Calculated properties

When the CaNbB4 (11-20) surface (P6/mmm, #191) (6.2-Å-thick slab) is calculated with PBEsol, the surface energy σ is 2.85 J m-2.
We ran HSE06 on Sn3Ge3Si2C4 (P1, #1) and found that its calculated band gap is 0.00 eV.
When SrMgPdSi2 (I-4m2, #119) is calculated with PBEsol, the formation energy per atom is -0.58 eV/atom.
We ran PBEsol on CoNi5 (P2/m) and found that its separation of the closest pair of atoms is 2.434 Å.
When Ga3PtAg12 (Im-3m, #229) is calculated with r2SCAN, the formation energy per atom is 0.01 eV/atom.
When the neutral Zr vacancy in Y3ZrO (Pm-3m, #221) (40 atoms per supercell) is calculated with OFR2, the density of states N(E) averaged over approximately E_F ± 0.4 eV is 1.147 states/eV per atom.
When a vanadium-for-Hf substitution in HfTaB4 (P6/mmm, #191) (1 in every 4 substituted) is calculated with MACE-MPA-0 (machine-learned potential), the substitutional energy is 1.64 eV.
When a sheet of ScOBr is calculated with PBEsol, the E_vac − E_CBM is 3.99 eV.
We ran PBEsol on a neutral Rh-on-Hf antisite defect in Hf3Rh3Ni2B (P-62m, #189) (27 atoms per supercell) and found that its density of states N(E) averaged over approximately E_F ± 0.4 eV is 0.472 states/eV per atom.
We ran MACE-MPA-0 (machine-learned potential) on the La4N2O (11-20) surface (R-3m, #166) (5.4-Å-thick slab) and found that its surface energy σ is 0.75 J m-2.
When Cd substituting for Ag in Zr2AuAg (I4/mmm) (1 in 8) is calculated with PBEsol, the substitutional energy is -0.08 eV.
Measurements on PdS (P42/m) find a volume of 17.07 Å³/atom (diffraction). We ran PET-OMAD-S (machine-learned potential) on PdS (P63/mmc, #194) and found that its cell volume per atom is 15.6 Å³/atom.
When Ti4Co3NiSi4 (Pm) is calculated with PET-OMat-S (machine-learned potential), the shear modulus (VRH average) is 92.34 GPa, the E_Hill is 234.6 GPa, the highest phonon frequency at q = 0 for the cell used in the calculation is 431.2 cm-1, the mixing energy relative to TiCoSi and TiNiSi in the Pnma structure is 3.385 meV/atom, the Poisson's ratio (Voigt–Reuss–Hill average) is 0.271 and the isotropic aggregate V_P is 7.173 km/s.
We ran PBEsol on RhPt2Zn (I4/mmm) and found that its magnetization M is 0.06 μ_B/atom.
When Sr2Ag2Ge (C2/c, #15) is calculated with r2SCAN, the density of states N(E) averaged over approximately E_F ± 0.2 eV is 0.190 states/eV per atom.
We ran HSE06 on a neutral Sc-on-Pt antisite defect in Sc4Pt2AgZn (R-3m, #166) (32 atoms per supercell) and found that its density of states N(E) averaged over approximately E_F ± 0.4 eV is 0.498 states/eV per atom.
When Pb substituting for Sr (site 3 of 3) in Sr7Bi3O2 (I4/mmm) (1 in 14) is calculated with r2SCAN, the length of lattice vector a is 5.068 Å and the mean dopant-site bond length (CN = 2) is 2.635 Å.
We ran r2SCAN on a Pb-for-Sb substitution (site 3 of 3) in Pt2SnSb3 (Pm, #6) (4.17% Pb-doped) and found that its density of states N(E) averaged over approximately E_F ± 0.4 eV is 0.267 states/eV per atom.
We ran r2SCAN on the CaMg5Ga2 (100) surface (Immm, #71) (10.1-Å-thick slab) and found that its vacuum work function is 3.42 eV.
We ran HSE06 on AuAg2Sn (I-4m2) and found that its calculated band gap is 0.00 eV.
When a Hf-for-In substitution (site 3 of 7) in In7AlP2Sb6 (Pm, #6) (1 in every 14 substituted) is calculated with HSE06, the calculated largest energy gap near the Fermi level is 0.260 eV and the calculated ε(lowest unoccupied) − ε(highest occupied) is 0.000 eV.
In experiments on bulk MgF2 (P42/mnm), the band gap is 12.0 eV. We ran GW (G0W0@PBEsol) on the MgF2 (010) surface (Pbcn, #60) (8.3-Å-thick slab) (remark: doubtful) and found that its calculated direct band gap is 11.29 eV.
When the (100) surface of CsAc2F7 (Cmmm) (11.6 Å film) is calculated with PBEsol, the ionization potential (IP) is 7.39 eV.
When a neutral Cu interstitial defect in BaPbO3 (Imma, #74) (30-atom supercell, elemental reference states) is calculated with HSE06 (remark: doubtful: it includes the strain energy of another functional's geometry), the formation energy is 1.69 eV.